HgMg3Se8Zn4 (P3m1) by PET-MAD-S 1.6 (machine-learned potential) -> bulk modulus K 53 GPa
Co3Fe2Ni (P4mm) by PBEsol+SOC -> calculated electronic band gap 0.00 eV
Hg2OTe (I-42d) by PBEsol (remark: without LO-TO splitting) -> maximum zone-center phonon frequency (no LO-TO splitting) 344 1/cm
chalcopyrite beryllium silicon nitride, at 2.5 GPa by PET-OMat-S (machine-learned potential) -> volume per atom 8.4 A^3/atom [experimental value: BeSiN2 (Pna21) at ambient pressure: volume 8.36 Å³/atom (diffraction)]
AgPdS4V2 (P-3m1) by PBEsol -> D(E) averaged from about 0.2 eV below to about 0.2 eV above EF 0.374 states/eV per atom, G_VRH 49.99 GPa, VRH Young's modulus 131.2 GPa, elastic stiffness c11 177.6 GPa, elastic stiffness c12 50.28 GPa, elastic stiffness c13 67.00 GPa
C3CrSiTa (P3m1) by PET-OMat-S (machine-learned potential) -> elastic stiffness c44 47.09 GPa, polycrystalline Poisson's ratio ν (Hill average) 0.297, speed of sound (longitudinal, polycrystalline) 6.097 km/s, speed of sound (shear waves, polycrystal) 3.277 km/s, θD from elastic constants 478.0 K
Cs2MgSiTe4 (I-42m) by HSE06 -> electron effective mass 0.48 mₑ
TeO3 (R-3c), at 8 GPa by r2SCAN (remark: doubtful: two programs disagree under PBEsol) -> calculated direct band gap 2.345 eV
Cd4PdY (F-43m), fixed YPdAu4 cell by r2SCAN -> average nearest-neighbor distance ⟨dNN⟩ 2.873 Å, average Cd-site bond length (6 nearest neighbors) 2.725 Å
S2SeY2 (Immm) by TASK -> calculated electronic band gap 3.11 eV
CdKRbSe4Zn2 (Cm) by HSE06 -> calculated direct band gap 2.252 eV
pyrite-type ruthenium disulfide, at 6 GPa by PBE0 -> calculated direct band gap 2.933 eV [experimental value: RuS2 (Pa-3) at ambient pressure: smallest direct gap 1.85 eV]
Mg4ZnO5 (R-3m), at 6 GPa by AM05 -> volume per atom 9.3 A^3/atom
Au2Nb (I4/mmm) by vdW-DF3-opt1 -> volume per atom 17.3 A^3/atom [experimental value: Au2Nb (P6/mmm): volume 16.89 Å³/atom (diffraction)]
LaSnSiSb (Pmmm) by PBEsol (remark: doubtful: the cell and its end members may not have kept one structure) -> energy of mixing ΔE_mix (reference states: LaSn2Sb and LaSi2Sb, both in space group P4/mmm) 23.98 meV per atom
CCrNTi (R3m), at 7.5 GPa by optB88-vdW (remark: doubtful) -> volume per atom 9.0 A^3/atom
GePt2SnTi2 (R3m) by PBEsol (remark: without LO-TO splitting) -> maximum zone-center phonon frequency (no LO-TO splitting) 290 1/cm
MgPb3Se2Te2 (R3m) by PBEsol -> lowest zone-center optical phonon frequency (negative if imaginary) 39.37 1/cm
LuGaTe3 (Cmc21) by r2SCAN+rVV10 -> calculated electronic band gap 0.62 eV
cotunnite (lead(II) chloride) (Pnma) by HSE06 -> calculated direct band gap 5.051 eV [experimental value: band gap 4.86 eV (probably a direct gap, at an unstated temperature, from optical spectra, on microcrystals embedded in NaCl)]
CrNb6 (C2/m), uniaxial strain ε = +0.5% along [100] by SevenNet-l3i5 (machine-learned potential) -> ΔE vs. the undeformed cell 0.086 meV per atom, applied uniaxial stress (σ > 0 for tension) 0.299 GPa
CsCl-type cobalt monosilicide (Pm-3m), shear strain of +6.75% between the [001] and [110] directions by r2SCAN -> lowest zone-center optical phonon frequency (negative if imaginary) 221.5 1/cm
Ga2MnPt3 (P-3m1) by SevenNet-0 (machine-learned potential) (remark: not the ground state) -> ΔEf -0.54 eV atom⁻¹
GaAlSb2 (P21/m) by PBEsol (remark: doubtful: the gap is so narrow that the bands may be crossed or inverted) -> calculated electronic band gap 0.07 eV
LaRuRhP2 (I-4m2) by PBEsol -> calculated electronic band gap 0.00 eV
InGa3Se4Te2 (Cm) by PET-MAD-S 1.6+D3(BJ) (machine-learned potential) -> volume per atom 28.0 A^3/atom
Ti4Mo3Pt (Pmmm) by r2SCAN -> ΔEf -0.36 eV atom⁻¹
CuRbSe2Zn (Cmme) by LDA -> electron effective mass 0.23 mₑ
RuSiTa (Cmcm) by MACE-MPA-0 (machine-learned potential) (remark: without LO-TO splitting) -> maximum zone-center phonon frequency (no LO-TO splitting) 395 1/cm
CoMo4Si (I422) by PBEsol -> elastic stiffness c33 377.6 GPa, elastic stiffness c44 137.3 GPa, polarization-averaged intraband plasma energy 3.005 eV, unscreened plasma energy in the basal plane 3.077 eV, free-carrier plasma energy in the c direction 2.856 eV, bulk resistivity × MFP, directional mean 14.19 10⁻¹⁶ Ω m²
CsCP (R3m) by PBEsol+D3(BJ) (remark: doubtful) -> hole effective mass (harmonic mean over directions) 2.056 mₑ
Ba2GaNbO6 (Fm-3m) by HSE06 -> calculated direct band gap 4.827 eV